According to MACE-MPA-0 (machine-learned potential), orthorhombic Ge<sub>2</sub>NCl [Pmn2<sub>1</sub>] (remark: doubtful: it includes the strain energy of another functional's geometry) has an E<sub>form</sub> of -0.16 eV per atom.

According to DFT-PBEsol, a (110) film of cadmium sulphide (CdS) (film thickness ~10 Å) has an EA of 4.40 eV.

According to DFT-PBEsol, the (010) monoclinic scandium copper indium oxide ScCu<sub>3</sub>In<sub>2</sub>O<sub>6</sub> surface [C2/m] (9.8 Å thick) has an EA of 3.75 eV.

According to DFT (LDA), the (11-20) rhombohedral intermetallic CoPd surface [R-3m] (6.7 Å thick) has a density of states within about 0.2 eV of the Fermi energy of 1.430 states/eV per atom, a spin polarization near the Fermi level of -69.95 % and a highest spin magnetic moment among all atomic sites of 2.000 μ_B.

According to vdW-DF-C09, hexagonal hafnium zirconium nitride HfZrN<sub>2</sub> [P-6m2] has a density of states within about 0.4 eV of the Fermi energy of 0.271 states/eV per atom.

At the DFT-PBEsol level, the (11-20) rhombohedral Sr<sub>2</sub>OS surface [R-3m] (3.9 Å thick) shows an average nearest-neighbor distance of 2.431 Å, a z<sub>max</sub> − z<sub>min</sub> of the slab's atomic positions of 2.474 Å and a shortest interatomic contact of 2.295 Å.

At the DFT-PBE level, the (11-20) ferroelectric lithium tantalate surface (7.7 Å thick) shows an IP of 6.88 eV.

According to DFT (LDA), SnBiSbTe4 [R3m] has a C<sub>44</sub> of 39.25 GPa and an isotropic Poisson ratio (VRH) of 0.235.

According to vdW-DF-C09, Al at the Sn position in berndtite (tin(IV) sulfide) [P-3m1] (-1.6% biaxial strain in the (0001) plane, 1/18 doping) (remark: doubtful: it includes the strain energy of another functional's geometry) has a ΔE<sub>sub</sub> of -0.86 eV.

According to DFT-PBEsol, the (110) diamond cubic silicon surface [Fd-3m] (d<sub>slab</sub> = 15.5 Å, hydrogen termination) has an IP of 4.62 eV.

At the PET-MAD-S 1.6 (machine-learned potential) level, the (110) zinc-blende indium(III) phosphide surface [F-43m] (8.3 Å thick) shows a surface energy γ of 0.71 J m⁻². Measurements on it find a surface energy of 0.86 J/m² ((110) face, fracture surface energy).

At the DFT-PBEsol level, the (11-20) surface of TaCu [R-3m] (6.9 Å film) shows an average nearest-neighbor distance of 2.579 Å, a z<sub>max</sub> − z<sub>min</sub> of the slab's atomic positions of 5.288 Å and a shortest interatomic contact of 2.469 Å.

According to DFT-PBE, a neutral Al-on-V antisite in V2AlO4 [I41/amd] (28-atom cell) has a net spin magnetization integrated over the cell of 1.983 μ_B and a highest spin magnetic moment among all atomic sites of 1.881 μ_B.

According to PW91, tetragonal intermetallic TaTiRu<sub>2</sub> [P4/mmm] has a density of states within about 0.2 eV of the Fermi energy of 0.780 states/eV per atom and a ⟨v<sub>F</sub>⟩ of 3.129 10⁵ m/s.

At the SevenNet-l3i5 (machine-learned potential) level, CsSrBr3 [Pnma] shows a mean atomic volume of 42.2 A^3/atom.

At the DFT (r2SCAN) level, tetragonal Sn<sub>2</sub>Si<sub>5</sub>C [P-42m] shows a mean atomic volume of 20.2 A^3/atom.

At the PET-MAD-S 1.6+D3(BJ) (machine-learned potential) level, the (010) orthorhombic strontium phosphide Sr<sub>3</sub>P<sub>4</sub> surface [Fdd2] (8.6 Å thick) shows a surface energy γ of 0.73 J m⁻².

At the PBE+D3(BJ) level, rhombohedral molybdenum disulphide shows an E<sub>form</sub> of -1.02 eV per atom. In the lab, MoS2 (2H, P63/mmc) shows a formation enthalpy of -276.14 kJ/mol (298 K).

At the DFT (LDA) level, the (100) orthorhombic Sr<sub>2</sub>Ca<sub>2</sub>SiGe surface [Pmn2<sub>1</sub>] (7.4 Å thick) shows an IP of 3.21 eV.

According to rev-vdW-DF2, a sheet of trigonal Ge<sub>2</sub>Sc<sub>2</sub>S<sub>5</sub> [P-3m1] (1L) has a cleavage energy E<sub>cl</sub> of 0.29 J m⁻².

At the DFT (r2SCAN) level, tetragonal Th<sub>2</sub>SiGeO<sub>8</sub> [I-4m2] shows a speed of sound (shear waves, polycrystal) of 2.892 km/s and an elastic Debye temperature θ<sub>D</sub> of 402.2 K.

At the revPBE level, the (11-20) trigonal cadmium mercury selenide CdHgSe<sub>2</sub> surface [P3m1] (8.7 Å thick) (remark: doubtful: it includes the strain energy of another functional's geometry) shows a surface energy γ of 0.12 J m⁻².

According to DFT-PBE, magnesium aluminum oxide spinel has a mean atomic volume of 9.7 A^3/atom. Experimentally, it has a volume of 9.42 Å³/atom (diffraction).

According to DFT (r2SCAN), orthorhombic hafnium cobalt ruthenium boride Hf<sub>3</sub>CoRu<sub>2</sub>B<sub>3</sub> [Amm2] (remark: doubtful: it includes the strain energy of another functional's geometry) has a mixing enthalpy with respect to P-62m HfRuB and P-62m HfCoB of 8.264 meV per atom.

According to PBE0, the (11-20) surface of InScZnO4 [R3m] (8.5 Å film) has an IP of 6.71 eV.

At the DFT-PBE level, a neutral missing N atom (site 2 of 4) in trigonal indium gallium nitride InGa<sub>3</sub>N<sub>4</sub> [P3m1] (32 atoms/cell) shows a mean outward NN displacement Δr around the defect of -0.031 Å and a maximum atomic displacement in the host lattice of 0.124 Å.

According to rSCAN, the (100) orthorhombic Pb<sub>5</sub>SSe<sub>4</sub> surface [Immm] (8.7 Å thick) has an IP of 5.01 eV.

According to DFT (LDA), the (100) orthorhombic Pt<sub>2</sub>GeSi surface [Pmma] (9.8 Å thick) has a density of states within about 0.2 eV of the Fermi energy of 0.192 states/eV per atom.

At the r2SCAN+D3(BJ) level, HfZr2Se6 [R-3] shows a mean atomic volume of 25.4 A^3/atom.

According to PET-OMat-S (machine-learned potential), the (110) surface of CuAlTe2 [I-42d] (6.4 Å film) has a surface energy γ of 0.28 J m⁻².

At the r2SCAN+rVV10 level, the (010) monoclinic indium gallium aluminum nitride InGaAlN<sub>3</sub> surface [Cm] (14.7 Å thick) shows an IP of 5.43 eV.

According to MACE-MPA-0+D3(BJ) (machine-learned potential), Ge substituting for In in In2GaAl3N6 [P31m] (1 in 6) has a ΔE<sub>sub</sub> of -0.92 eV.